cubic zirconium dioxide (Fm-3m, No. 225)
functional: vdW-DF3-opt2
frequency of the highest optical mode at Γ in the computed cell: 674.1 cm-1

CsNaZn2P2 (P-3m1)
functional: PET-OMat-S (machine-learned potential)
Voigt–Reuss–Hill shear modulus: 26.33 GPa
VRH-averaged elastic modulus E: 64.55 GPa
stiffness matrix element C11: 117.3 GPa
stiffness matrix element C12: 33.45 GPa
stiffness matrix element C13: 10.65 GPa
stiffness matrix element C33: 48.96 GPa

orthorhombic ZnLu2Sb (Amm2, No. 38)
functional: HSE06
calculated VBM–CBM gap: 0.00 eV

tetragonal In2CuNb (P4/mmm, No. 123)
functional: HSE06
density of states within about 0.2 eV of the Fermi energy: 0.200 states/eV per atom
mean Fermi velocity ⟨vF⟩: 7.813 10⁵ m/s
Voigt–Reuss–Hill shear modulus: 65.30 GPa
VRH-averaged elastic modulus E: 165.8 GPa
stiffness matrix element C11: 198.7 GPa
stiffness matrix element C12: 70.68 GPa

orthorhombic Al2In3P4Sb (Imm2, No. 44)
functional: PET-OMAD-S (machine-learned potential)
minimum optical phonon frequency ω_min at the Γ point (imaginary modes negative): 44.25 cm-1
mean phonon thermal conductivity κph at a temperature of 300 K: 14.67 W/(m K)
direction-averaged lattice contribution to the thermal conductivity at 300 K with every element isotopically pure: 14.72 W/(m K)

InAl3Ga3P4Sb3 (Cm), +3% biaxial strain in the (001) plane
functional: SevenNet-0+D3(BJ) (machine-learned potential)
mean atomic volume: 24.6 Å3/atom

Al4AsSb3 (P3m1)
functional: r2SCAN
a-axis length: 4.272 Å
lattice constant c: 14.09 Å
crystallographic density Dx: 4.088 g cm⁻³
mean nearest-neighbor separation: 2.593 Å
shortest As–X distance (X in the first shell): 2.478 Å
longest As bond length in the first coordination shell: 2.570 Å

Pb2SnSTeSe (C2)
functional: PET-OMat-S (machine-learned potential)
frequency of the highest optical mode at Γ in the computed cell: 159.8 cm-1

alpha-cristobalite germania, +1% (110) biaxial strain
functional: HSE06
calculated VBM–CBM gap: 5.47 eV
lab value: unstrained GeO2 (rutile, P42/mnm): band gap 4.68 eV (10 K, optical absorption)

cubic InTi3N (Pm-3m, No. 221), +2% biaxial strain in (001), no Poisson relaxation
functional: PET-OMat-S (machine-learned potential)
minimum optical phonon frequency ω_min at the Γ point (imaginary modes negative): 154.8 cm-1

monoclinic W2S3Se (Pm, No. 6)
functional: HSE06+D3
a-axis length: 5.495 Å
b: 3.175 Å
lattice constant c: 6.649 Å
crystallographic density Dx: 8.079 g cm⁻³
mean nearest-neighbor separation: 2.409 Å
mean interatomic distance between selenium and its 3 nearest neighbouring atoms: 2.511 Å

ScAuO2 (R-3m)
functional: r2SCAN
remark: doubtful: two programs disagree under PBEsol
average linear CTE at 300 K: 5.523 ×10⁻⁶ K⁻¹
mean Gruneisen parameter ⟨γ⟩ (300 K): 0.983